Calculated properties

Calculations on CoRuAsO6 [P-31c] with r²SCAN+U yield a gap slope with pressure of -15.9 meV/GPa, a calculated gap slope with log volume of 2.29 eV, a calculated least direct gap slope with log volume of 2.39 eV, a log moment slope with log volume of 0.27 and a hydrostatic bulk modulus of 145 GPa.

Calculations on Fe4O8Sr [P-1, no. 2] with r²SCAN+U yield a gap slope with pressure of 6.9 meV/GPa, a calculated gap slope with log volume of -0.55 eV, a calculated least direct gap slope with log volume of -0.41 eV, a log moment slope with log volume of 0.11 and a hydrostatic bulk modulus of 79.8 GPa.

Calculations on InMg2N4V [Pmn21, no. 31] with r²SCAN yield a gap slope with pressure of 20.6 meV/GPa, a calculated gap slope with log volume of -2.95 eV, a calculated least direct gap slope with log volume of -2.94 eV and a hydrostatic bulk modulus of 143 GPa.

With r²SCAN, we obtain for AlCuLaO5Sr [Pbcm, no. 57] a gap slope with pressure of 0.7 meV/GPa, a calculated gap slope with log volume of -0.07 eV, a calculated least direct gap slope with log volume of -0.56 eV, a log moment slope with log volume of 0.13 and a hydrostatic bulk modulus of 104 GPa.

With r²SCAN, we obtain for As2CaZn2 [P-3m1, no. 164] a gap slope with pressure of 38.8 meV/GPa, a calculated gap slope with log volume of -2.52 eV, a calculated least direct gap slope with log volume of -2.52 eV and a hydrostatic bulk modulus of 65.1 GPa.

With r²SCAN, we obtain for Ca4Fe3H22Mg4 [P-43m, no. 215] a gap slope with pressure of 16.6 meV/GPa, a calculated gap slope with log volume of -1.09 eV, a calculated least direct gap slope with log volume of -1.09 eV and a hydrostatic bulk modulus of 65.9 GPa.

Calculations on rhombohedral LaGaO3 [R-3c] with r²SCAN yield a gap slope with pressure of 61.4 meV/GPa, a calculated gap slope with log volume of -11.5 eV, a calculated least direct gap slope with log volume of -12.1 eV and a hydrostatic bulk modulus of 187 GPa. As measured, LaGaO3 (Pnma) has a bulk modulus of 165 GPa (second-order Birch-Murnaghan fit to published V-P data).

Calculations on AgO6RuV [C2/c, no. 15] with r²SCAN yield a gap slope with pressure of -15.3 meV/GPa, a calculated gap slope with log volume of 1.40 eV, a calculated least direct gap slope with log volume of 0.08 eV, a log moment slope with log volume of 0.46 and a hydrostatic bulk modulus of 91.4 GPa.

With r²SCAN+rVV10, we obtain for C4H12Cl4N2Pt [Cmce] a gap slope with pressure of -33.7 meV/GPa, a calculated gap slope with log volume of 0.63 eV, a calculated least direct gap slope with log volume of 0.57 eV and a hydrostatic bulk modulus of 18.7 GPa.

Calculations on Li3VO4 [Pmn21] with r²SCAN yield a gap slope with pressure of 13.6 meV/GPa, a calculated gap slope with log volume of -0.94 eV, a calculated least direct gap slope with log volume of -0.63 eV and a hydrostatic bulk modulus of 69.3 GPa.

With r²SCAN, we obtain for benitoite (BaO9Si3Ti) a gap slope with pressure of 37.4 meV/GPa, a calculated gap slope with log volume of -4.49 eV, a calculated least direct gap slope with log volume of -5.02 eV and a hydrostatic bulk modulus of 120 GPa. Experimentally, it has a bulk modulus of 117.9 GPa (benitoite, low-pressure hexagonal, single crystal, single-crystal X-ray diffraction compression).

With r²SCAN+rVV10, we obtain for Sr3AlAs3 [Cmce] a gap slope with pressure of -22.2 meV/GPa, a calculated gap slope with log volume of 1.07 eV, a calculated least direct gap slope with log volume of 1.07 eV and a hydrostatic bulk modulus of 48.0 GPa.

Calculations on Ca7Ge2N9Nb [P21/m, no. 11] with r²SCAN yield a gap slope with pressure of 0.3 meV/GPa, a calculated gap slope with log volume of -0.02 eV, a calculated least direct gap slope with log volume of -0.09 eV and a hydrostatic bulk modulus of 98.3 GPa.

With r²SCAN, we obtain for Ca2O6SbY [R3, no. 146] a gap slope with pressure of 59.0 meV/GPa, a calculated gap slope with log volume of -8.20 eV, a calculated least direct gap slope with log volume of -8.82 eV and a hydrostatic bulk modulus of 139 GPa.

With r²SCAN+rVV10, we obtain for S [C2221, no. 20] a gap slope with pressure of -15.2 meV/GPa, a calculated gap slope with log volume of 0.17 eV, a calculated least direct gap slope with log volume of -0.64 eV and a hydrostatic bulk modulus of 10.9 GPa. Measurements on S (orthorhombic, Fddd) find a pressure slope of the gap of -74 meV/GPa (298 K, indirect gap, up to 25 GPa, optical absorption) and a bulk modulus of 7.7 GPa.

With r²SCAN, we obtain for YbPdF4 [I4/mcm] a gap slope with pressure of 1.6 meV/GPa, a calculated gap slope with log volume of -0.17 eV, a calculated least direct gap slope with log volume of -0.17 eV and a hydrostatic bulk modulus of 104 GPa.